Ge$_{3}$Pd$_{5}$Sc$_{2}$ (Cmc2$_{1}$) by r2SCAN meta-GGA → ΔH$_{f}$ -0.75 eV atom⁻¹
orthorhombic ZnSnN2 (Pna21), (110) surface by r2SCAN meta-GGA → work function 5.08 eV [observed: ZnSnN2 (Pna21): work function = 4.04 eV (film, (001) face, UPS)]
AgCuSiTe$_{4}$Zn (I$\bar{4}$), neutral vacancy on the Zn sublattice by r2SCAN+rVV10 → change in net magnetic moment per vacancy 0.00 Bohr magnetons
Ca2NBr (R-3m) by r2SCAN meta-GGA → bulk modulus 61 GPa
O$_{6}$Sc$_{2}$Sr$_{3}$ (I4/mmm), (001) slab by band alignment in G0W0 (on r2SCAN's bands) (remark: about 0.5 eV more on a face of like energy) → ionization energy (G0W0) 5.90 eV, one-shot GW electron affinity at the most stable facet 1.21 eV
ordered Cd$_{0.5}$Zn$_{0.5}$SiP$_{2}$ (I$\bar{4}$) by HSE06 hybrid DFT → ΔH$_{f}$ -0.32 eV atom⁻¹
Se$_{5}$Th$_{2}$ (Pbcn), vanadium at the Th position by r2SCAN, against HSE06's band edges → depth of the defect's deepest level from the nearer band edge 0.30 eV
Nb$_{6}$Zn$_{7}$ (R$\bar{3}$m), (0001) slab by RPBE (remark: on the Nb side of (0001), next to Nb) → RPBE activation energy for CO* dissociation 1.10 eV, transition-state energy E$_{TS}$ for dissociative adsorption of CO with the RPBE functional -0.95 eV
CuN$_{2}$Zr$_{4}$ (Cmcm), (130) slab by r2SCAN meta-GGA → surface energy σ 1.76 J/m^2
Fe$_{3}$GeTi$_{2}$ (P6$_{3}$/mmc) by r2SCAN meta-GGA → bulk modulus 148 GPa
Al$_{6}$In$_{17}$LuO$_{36}$ (P1) by HSE06 hybrid DFT → computed band gap 3.40 eV
CuSrTe$_{3}$Y (Cmcm), (130) slab, slab: large by the study of adsorption in HSE06+D4 (starting from r2SCAN's structures) → ΔE$_{ads}$(CO) at the HSE06-D4 level -0.64 eV
GaS$_{6}$Y$_{3}$ (Cmc2$_{1}$) by r2SCAN meta-GGA → ΔH$_{f}$ -2.02 eV atom⁻¹
Ge$_{2}$Ta$_{3}$ (P4/mbm) by r2SCAN meta-GGA → calculated density 13.87 g/cm3, energy relative to competing phases 77 meV/atom, cohesive energy 6.65 eV atom⁻¹, electronic DOS g(E$_{F}$) 0.53 per eV per atom
Ga$_{7}$Pt$_{3}$ (Im$\bar{3}$m) by r2SCAN meta-GGA → average volume per atom 17.0 Å^3/atom
Ca$_{2}$PuRu$_{2}$ (C2/c) by r2SCAN meta-GGA → ΔH$_{f}$ -0.14 eV atom⁻¹